First-principles data

HfWO5 [I4mm]; CHGNet 0.3.0 (machine-learned potential) (remark: without LO-TO splitting); highest phonon wavenumber at q = 0 (without LO–TO splitting): 1001 cm^-1
SiGe [R-3m], -1% uniaxial strain along [11-20]; DFT-PBE (remark: without LO-TO splitting); highest phonon wavenumber at q = 0 (without LO–TO splitting): 459 cm^-1; vs experiment: Si0.5Ge0.5 (diamond-type random alloy, Fd-3m): highest zone-centre phonon = 490 cm⁻¹ (film, 300 K, Raman scattering)
SnSiO4 [I-4], +0.5% equibiaxial strain in (110); DFT-PBEsol (remark: without LO-TO splitting); highest phonon wavenumber at q = 0 (without LO–TO splitting): 939 cm^-1
SiBr3 [C2/m], +3.38% shear strain between [100] and [010]; rev-vdW-DF2 (remark: without LO-TO splitting); highest phonon wavenumber at q = 0 (without LO–TO splitting): 534 cm^-1
CdZnAs4 [F222]; PET-OMat-S (machine-learned potential) (remark: without LO-TO splitting); highest phonon wavenumber at q = 0 (without LO–TO splitting): 245 cm^-1
Hf2ZrTiO8 [Cmmm], +2.4% equibiaxial strain in (010); DFT-PBEsol (remark: without LO-TO splitting); highest phonon wavenumber at q = 0 (without LO–TO splitting): 766 cm^-1
K4PbP2 [R-3m]; DFT-PBEsol (remark: without LO-TO splitting); highest phonon wavenumber at q = 0 (without LO–TO splitting): 236 cm^-1
Cs3BrI2 [P4/mmm], +1.5% equibiaxial strain in (001); DFT (LDA) (remark: without LO-TO splitting); highest phonon wavenumber at q = 0 (without LO–TO splitting): 95 cm^-1
GeSi3 [R3m], at 1 gigapascals; GFN1-xTB (tight binding) (remark: without LO-TO splitting); highest phonon wavenumber at q = 0 (without LO–TO splitting): 453 cm^-1; vs experiment: Si0.75Ge0.25 (diamond-type random alloy, Fd-3m): highest zone-centre phonon = 502 cm⁻¹ (film, 300 K, Raman scattering)
AgTlI2 [I4/mcm]; SevenNet-0 (machine-learned potential) (remark: without LO-TO splitting); highest phonon wavenumber at q = 0 (without LO–TO splitting): 105 cm^-1
alpha-Sn [Fd-3m]; SevenNet-0 (machine-learned potential) (remark: without LO-TO splitting); highest phonon wavenumber at q = 0 (without LO–TO splitting): 155 cm^-1; vs experiment: Sn (alpha-Sn, diamond structure, Fd-3m): highest zone-centre phonon = 197 cm⁻¹ (film, Raman spectroscopy)
B1 lead monotelluride; DFT-PBEsol (remark: without LO-TO splitting); highest phonon wavenumber at q = 0 (without LO–TO splitting): 45 cm^-1; vs experiment: highest zone-centre phonon = 18 cm⁻¹ (rock salt, 5 K, optical spectroscopy)
GaBP2 [R3m]; DFT-PBEsol (remark: without LO-TO splitting); highest phonon wavenumber at q = 0 (without LO–TO splitting): 722 cm^-1
chromic chloride, free-standing 2D crystal; SevenNet-l3i5 (machine-learned potential) (remark: without LO-TO splitting); highest phonon wavenumber at q = 0 (without LO–TO splitting): 378 cm^-1
2H-gold; PBE+D3(BJ) (remark: without LO-TO splitting); highest phonon wavenumber at q = 0 (without LO–TO splitting): 156 cm^-1
potassium iodide [P6_3/mmc]; PBE+D3(BJ) (remark: without LO-TO splitting); highest phonon wavenumber at q = 0 (without LO–TO splitting): 145 cm^-1; vs experiment: KI (Fm-3m): highest zone-centre phonon = 101 cm⁻¹ (film, far-infrared transmission)
VNiSi [F-43m]; PET-OMat-S (machine-learned potential) (remark: without LO-TO splitting); highest phonon wavenumber at q = 0 (without LO–TO splitting): 334 cm^-1
Na2MgF4 [I4/mmm]; PBE+D3(BJ) (remark: without LO-TO splitting); highest phonon wavenumber at q = 0 (without LO–TO splitting): 580 cm^-1
InGa2AlSb4 [Pmm2]; SevenNet-0 (machine-learned potential) (remark: without LO-TO splitting); highest phonon wavenumber at q = 0 (without LO–TO splitting): 294 cm^-1
rock-salt yttrium monoantimonide; DFT-r2SCAN (remark: without LO-TO splitting); highest phonon wavenumber at q = 0 (without LO–TO splitting): 159 cm^-1
YInN2 [R-3m], at 3 gigapascals; DFT-PBEsol (remark: without LO-TO splitting); highest phonon wavenumber at q = 0 (without LO–TO splitting): 556 cm^-1
PbCd3Te4 [R3m]; SevenNet-0 (machine-learned potential) (remark: without LO-TO splitting); highest phonon wavenumber at q = 0 (without LO–TO splitting): 142 cm^-1
In2AgSn [P-3m1]; SevenNet-0 (machine-learned potential) (remark: doubtful: it relaxed to a cell whose proportions differ from the given one's by over 8%; without LO-TO splitting); highest phonon wavenumber at q = 0 (without LO–TO splitting): 99 cm^-1
GaAl3N4 [P3m1]; DFT-PBE (remark: without LO-TO splitting); highest phonon wavenumber at q = 0 (without LO–TO splitting): 794 cm^-1